LiBi3O8 (P21/c) was studied in HSE06 hybrid DFT, where its computed band gap equals 1.07 eV.
Within r2SCAN meta-GGA, the (011) surface of CoNi3Si4 (Pm) (remark: on the first side of (011), O next to Si, H to Co) is found to have a barrier to splitting adsorbed H2O in r2SCAN of 0.37 eV and a transition-state energy for splitting H2O in r2SCAN of -0.25 eV.
Within r²SCAN+D4, ErCl2 (P63/mmc) (remark: 4f moments left out) is found to have a magnetic moment of 0.00 μB/atom.
Within r2SCAN meta-GGA, MgTa2C (P-3m1) is found to have a magnetic moment of 0.00 μB/atom.
SrAgTe2 (P4/nmm) was studied in r2SCAN meta-GGA, where its volume equals 29.6 Å³/atom.
BaCaYRu4Si4 (Cmmm) was studied in r2SCAN meta-GGA, where its formation energy equals -0.79 eV/atom.
ZrCuSi$_2$ (P4/nmm) was studied in r2SCAN meta-GGA, where its density equals 5.66 g/cm³, its energy above competing phases equals 23 meV/atom, its cohesive energy equals 5.27 eV/atom and its states at Fermi level equals 0.36 per eV per atom.
Se$_2$S (C2) was studied in HSE06 with spin-orbit coupling, where its excess of the least direct gap over the band gap by HSE06 with spin-orbit coupling equals 0.20 eV and its narrowing of HSE06's band gap by spin-orbit coupling equals 0.02 eV.
The (100) surface of Sr5N3 (C2/m) was studied in the study of adsorption in HSE06 (starting from r²SCAN+rVV10's structures), where its adsorption energy of H by HSE06 equals -1.51 eV.
Ni6GaGe2Sb (P21/c) was studied in r2SCAN meta-GGA, where its bulk modulus equals 161 GPa.
TaSiAs(0 0 1) (P4/nmm) was studied in r2SCAN meta-GGA (remark: on (001), next to As and Ta), where its barrier to splitting gaseous H2 in r2SCAN equals 1.02 eV, its transition-state energy for splitting H2 in r2SCAN equals 1.02 eV and its energy of H2's fragments side by side in r2SCAN equals 0.30 eV.
FeGa(AsO4)2 (C2) was studied in r²SCAN+U (remark: the magnetic order is undecided), where its magnetic moment equals 0.42 μB/atom.
Within r²SCAN+rVV10, SrCaO$_2$ (R-3m) is found to have a formation energy of -3.13 eV/atom.
Lu$_2$RuAl (P4/mmm) was studied in r2SCAN meta-GGA, where its formation energy equals -0.54 eV/atom.
The (101) surface of SrCuIn (Pnma) was studied in r2SCAN meta-GGA, where its adsorption energy of whole NH3 in r2SCAN equals -0.71 eV.
MnHf$_2$N$_4$ (P6$_3$/mmc) was studied in r2SCAN meta-GGA, where its formation energy equals -1.30 eV/atom.
Within r²SCAN+rVV10, Yb$_3$SiO(0 0 1) (Pnma) is found to have a work function of 2.63 eV.
Within r²SCAN+rVV10, Ca$_2$Cu$_2$Sn$_3$ (Cmcm) is found to have a magnetic moment of 0.00 μB/atom.
CoSi2O5 (C2/m) was studied in r²SCAN+U+rVV10, where its density equals 2.79 g/cm³ and its energy above competing phases equals 92 meV/atom.
Within r²SCAN+rVV10, Th$_2$CAs (P6$_3$/mmc) is found to have a bulk modulus of 125 GPa.
Within r2SCAN meta-GGA, Ti3HgC2 (P63/mmc) is found to have a magnetic moment of 0.00 μB/atom.
Within r2SCAN meta-GGA, Sc$_2$CSb (R-3m) is found to have a density of 5.14 g/cm³, an energy above competing phases of 18 meV/atom, a cohesive energy of 5.40 eV/atom and a states at Fermi level of 0.27 per eV per atom.
Within r²SCAN+U, YCuO$_2$ (P2$_1$/m) is found to have a shear modulus of 30 GPa and a Young's modulus of 83 GPa.
delafossite LaCuO2 (R-3m) was studied in r2SCAN meta-GGA, where its volume equals 18.1 Å³/atom. Measurements on LaCuO2 (R-3m) find a volume of 18.10 Å³/atom (diffraction).